{"compound": "TiHfSiGe", "space_group": "Cmm2", "method": "r2SCAN", "N(E) within ~0.2 eV of EF [states/eV per atom]": 0.469, "mean magnitude of the group velocity on the Fermi surface [10⁵ m/s]": 4.009, "free-carrier plasma energy averaged over all directions [eV]": 4.329, "ρ0λ averaged over transport directions [10⁻¹⁶ Ω m²]": 14.98}
{"compound": "TaVWC2", "space_group": "R3m", "system": "on the lattice of HfVWC2", "method": "PBEsol", "N(E) within ~0.2 eV of EF [states/eV per atom]": 0.657, "free-carrier plasma energy averaged over all directions [eV]": 5.571, "ab-plane unscreened plasma frequency [eV]": 5.229, "Drude plasma energy ħω_p along the c axis [eV]": 6.197, "ρ0λ averaged over transport directions [10⁻¹⁶ Ω m²]": 7.793, "resistivity–mean free path product in the basal plane [10⁻¹⁶ Ω m²]": 8.422}
{"compound": "ScInN2", "space_group": "P3m1", "method": "HSE06", "theoretical bandgap [eV]": 2.54}
{"compound": "ScSe", "space_group": "Fm-3m", "system": "in the unit cell of ScS", "method": "r2SCAN", "theoretical bandgap [eV]": 0.00}
{"compound": "Al2PAs", "space_group": "P3m1", "method": "PBEsol", "modulus of rigidity (Hill average) [GPa]": 41.14, "E_Hill [GPa]": 105.2, "C11 [GPa]": 140.0, "C12 [GPa]": 55.37, "C13 [GPa]": 40.64}
{"compound": "B2 PdCu", "space_group": "Pm-3m", "system": "uniaxial strain ∥ [110]: -1%", "observed": "unstrained PdCu (Pm-3m): volume = 13.34 Å³/atom (diffraction)", "method": "MEAM (force field)", "mean atomic volume [Å³ per atom]": 12.7}
{"compound": "A15 Mo3Ge", "space_group": "Pm-3n", "observed": "density = 9.7 g/cm³ (cubic), a = 4.933 Å (A15)", "method": "PBEsol", "crystallographic density Dx [g/cm3]": 10.16, "nearest-neighbor distance averaged over all atoms [Å]": 2.524, "a-axis lattice constant [Å]": 4.902, "mean Mo-site bond distance (CN = 14) [Å]": 2.849}
{"compound": "Al2Cu", "space_group": "P-3m1", "observed": "Al2Cu (body-centered tetragonal, I4/mcm): resistivity = 8 μΩ cm; Al2Cu (θ, body-centred tetragonal, I4/mcm): resistivity = 7 μΩ cm (293 K)", "method": "r2SCAN", "phonon-limited basal-plane resistivity at room temperature [μΩ·cm]": 4.066, "ρc (phonon-limited, 300 K) [μΩ·cm]": 7.619, "electron-phonon coupling parameter": 0.264, "electron mean free path at room temperature [nm]": 22.62}
{"compound": "TaWN2", "space_group": "Imm2", "method": "PBEsol", "mean atomic volume [Å³ per atom]": 10.3}
{"compound": "rocksalt NaCl", "space_group": "Fm-3m", "method": "LDA", "conduction-band effective mass [m₀]": 0.38}
{"compound": "cubic ZnS", "system": "under an applied pressure of 3 GPa", "observed": "ZnS (sphalerite, F-43m) at ambient pressure: band gap = 3.7 eV (0 K)", "method": "PBEsol+D3", "theoretical bandgap [eV]": 2.61}
{"compound": "alpha-Ga2O3", "space_group": "R-3c", "system": "at 6 GPa", "observed": "Ga2O3 (α, corundum, R-3c) at ambient pressure: band gap = 5.1 eV", "method": "HSE06@PBE", "theoretical bandgap [eV]": 4.72}
{"compound": "cubic SrCl2", "system": "under an applied pressure of 1.5 GPa", "observed": "SrCl2 (Fm-3m) at ambient pressure: bulk modulus = 36.2 GPa", "method": "PET-OMAD-S (machine-learned potential)", "bulk elastic modulus [GPa]": 45}
{"compound": "AgCu2Al", "space_group": "P-6m2", "system": "on the lattice of AgCu2Sn", "method": "r2SCAN", "ρ0 × λ (∥ c) [10⁻¹⁶ Ω m²]": 10.07}
{"compound": "α-Sc", "method": "PW91", "resistivity–mean free path product in the basal plane [10⁻¹⁶ Ω m²]": 13.91, "ρ0 × λ (∥ c) [10⁻¹⁶ Ω m²]": 5.147}
{"compound": "Ni3PtAl4", "space_group": "Im-3m", "method": "PET-OMAD-S (machine-learned potential)", "bulk elastic modulus [GPa]": 165}